Computed values

Formula, Symmetry, System, Method, Remark, Electron effective mass m* [m_e], experiment
TiWO5, I4mm, -, GGA-PBEsol, doubtful, 0.37, -
tetragonal ZrSi₄GeN₈, I4̄, (001) plane strained biaxially by +1.6%, r²SCAN, -, 0.49, -
HfTiO4, I-4m2, "+2.4% biaxial strain in the (001) plane, other dimensions held", GGA-PBEsol, -, 0.79, -
rhombohedral ordered GaTe₀.₂₅Se₀.₅S₀.₂₅, R3m, uniaxial [112̄0] strain of -0.75%, PBE+D3(BJ), -, 0.12, -
rhombohedral ordered PbHf₀.₅Ti₀.₅O₃, R3m, -, GGA-PBEsol, -, 1.17, -
LaPbAlTiO6, F-43m, -, r²SCAN, -, 1.51, -
MgZnO2, P3m1, +3% biaxial strain in the (0001) plane, mBJ, -, 0.42, -
orthorhombic ordered PbZr₀.₅Ti₀.₅O₃, Pmm2, -, r²SCAN, doubtful, 1.11, -
orthorhombic HfP₂S₆, Fdd2, -, LAK, doubtful, 1.99, -
rhombohedral Ga₅ScN₆, R3, constrained to the Ga₅AlN₆ lattice, r²SCAN, -, 0.24, -
orthorhombic Ga₂InP₂As, Imm2, -, PBEsol+D3(BJ), -, 0.06, -
orthorhombic PbHfO₃, Amm2, -, GLLB-SC, -, 0.38, -
hexagonal diamond Si, P6₃/mmc, -, DFT-LDA, -, 0.27, Si (Fd-3m): electron mass = 0.26 mₑ (a conductivity mass)
InGa2P3, I-4m2, -, GGA-PBE, -, 0.10, -
tetragonal LaCuZr₂O₆, P4/mmm, -, revPBE, -, 0.44, -
rhombohedral Li₈HfO₆, R3̄, -, GLLB-SC, -, 0.67, -